First-principles data

Al1 Ga3 N2 P2 [Cm, no. 8], +0.75% axial strain in the [010] direction by PBEsol → energy relative to the unstrained cell 0.495 meV/atom, uniaxial stress, positive in tension 1.390 GPa
Rb2NaZnF6 [Fm-3m] by PET-MAD-S 1.6 (machine-learned potential) → bulk modulus 45 GPa
Cd4 Hg4 S7 Se1 [P3m1, no. 156] by PET-OMAD-S (machine-learned potential) → lowest optical phonon at the zone centre (negative if imaginary) 14.29 cm⁻¹
M-type lutetium orthotantalate [C2/c, no. 15], -1.5% axial strain in the [001] direction by PBEsol → static dielectric constant 19.7; vs expt.: unstrained LuTaO4 (M'-type fergusonite, P2/a, P2/c): static permittivity 16.2 (ceramic, 300 K, infrared reflectivity fit)